Calculated properties

- ScAgSi2 [No. 129]: r²SCAN volume 16.9 Å³ per atom
- NiPtBi3 [P21/m], at 6 GPa: r²SCAN+rVV10 volume 21.5 Å³ per atom
- Ag3Zn [Fm-3m]: PET-OMAD-S (machine-learned potential) volume 16.0 Å³ per atom
- Cu2SnBi [No. 164], ordered, space group P-3m1, 50% unlike pairs: PBEsol volume 19.6 Å³ per atom
- CsErCdTe3 [No. 63], under uniaxial strain of +1.5% in the [001] direction: SevenNet-l3i5 (machine-learned potential) volume 39.3 Å³ per atom [expt.: unstrained CsErCdTe3 (Cmcm): volume 36.59 Å³/atom (293 K, diffraction)]
- Rb2Ga2PbSn [No. 99]: PBEsol volume 32.5 Å³ per atom
- moganite (silicon dioxide), -0.8% biaxial strain parallel to (010): r²SCAN volume 12.4 Å³ per atom [expt.: unstrained SiO2 (C2/c): volume 12.67 Å³/atom (298 K, diffraction)]
- Pb2Hg3SeTe4 [No. 107]: PBEsol volume 29.0 Å³ per atom